- Hf5Sn2Te4S8 (C2/m): HSE06 hybrid DFT calculated direct band gap 1.05 eV
- Sr5Sm2O8 (P-3m1): HSE06 hybrid DFT (remark: 4f levels left out) calculated direct band gap 5.03 eV
- CsK2Cd3As3 (P-62m): HSEsol calculated direct band gap 0.48 eV, volumetric mass density 4.56 g cm⁻³, energy relative to competing phases 58 meV/atom
- sodium tetrathiotantalate (Na3TaS4) (I-43m): HSE06 hybrid DFT calculated direct band gap 3.14 eV
- K4Sb2Br3Cl9 (P1): HSEsol calculated direct band gap 0.99 eV, bandgap calculated with spin–orbit coupling (SOC) 0.96 eV, volumetric mass density 2.91 g cm⁻³, energy relative to competing phases 12 meV/atom
- gamma-lithium nitride: HSE06 hybrid DFT calculated direct band gap 5.78 eV
- Li3TaS4 (Pmn21): r2SCAN meta-GGA calculated direct band gap 3.38 eV
- BaLaCuMnO6 (F-43m): r2SCAN meta-GGA calculated direct band gap 0.59 eV
- TmAgTe2 (I-42d): HSE06 hybrid DFT (remark: 4f levels left out) calculated direct band gap 2.75 eV
- IrSbP (P21212): HSE06 hybrid DFT calculated direct band gap 1.27 eV
- TlGeBr3 (Pnma): HSE06 hybrid DFT calculated direct band gap 3.05 eV
- CuU3O10 (P-1): r2SCAN meta-GGA calculated direct band gap 1.26 eV
- Cs3PaO4 (P4/mmm): HSE06 hybrid DFT calculated direct band gap 1.26 eV
- Mg5ZnAs4 (Pm): HSE06 hybrid DFT calculated direct band gap 1.34 eV
- Cs2CuNbSe4 (Fddd): HSE06 hybrid DFT calculated direct band gap 2.91 eV
- ZnWN2 (P63/mmc): r2SCAN meta-GGA calculated direct band gap 1.80 eV
- TlAgV2O6 (C2/c): r2SCAN meta-GGA calculated direct band gap 2.41 eV
- potassium tetrafluoroargentate(III) (KAgF4) (I4/mcm): HSE06 hybrid DFT calculated direct band gap 3.98 eV
- lithium orthoniobate (Li3NbO4) (P-3m1): HSE06 hybrid DFT calculated direct band gap 6.72 eV
- RbLiSiF6 (P-31c): HSE06 hybrid DFT calculated direct band gap 9.40 eV
- Tl2Bi2SnS6 (P-31m): HSE06 hybrid DFT calculated direct band gap 1.18 eV
- CsScS2 (I-42d): HSE06 hybrid DFT calculated direct band gap 3.95 eV, volumetric mass density 2.95 g cm⁻³, energy relative to competing phases 84 meV/atom
- rubidium hexafluorotantalate (RbTaF6) (P42/mcm): HSE06 hybrid DFT calculated direct band gap 8.69 eV
- Cs2Te3 (Cmc21): HSE06 hybrid DFT calculated direct band gap 1.30 eV
- MgZn3Te4 (I-42m): HSE06 hybrid DFT calculated direct band gap 2.46 eV [lab value: MgZn3Te4 (alloy, F-43m): band gap = 2.4 eV (UV-vis-NIR transmittance)]
- perovskite potassium vanadium trifluoride (Pm-3m): r2SCAN meta-GGA calculated direct band gap 2.45 eV
- BeSiO3 (I-42d): HSE06 hybrid DFT calculated direct band gap 7.48 eV, volumetric mass density 2.77 g cm⁻³, energy relative to competing phases 106 meV/atom
- CdHfBr6 (R-3): HSE06+D3 calculated direct band gap 3.45 eV, volumetric mass density 5.64 g cm⁻³
- K2MnSe2 (Ibam): HSE06 hybrid DFT calculated direct band gap 3.41 eV
- chromium germanium telluride (CrGeTe3) (R-3): r2SCAN+rVV10 calculated direct band gap 1.01 eV
- Fr2ThBr6 (Fm-3m): HSE06 hybrid DFT calculated direct band gap 5.30 eV
- potassium lutetium sulfide (KLuS2) (R-3m): HSE06 hybrid DFT calculated direct band gap 4.27 eV, volumetric mass density 4.63 g cm⁻³, energy relative to competing phases -175 meV/atom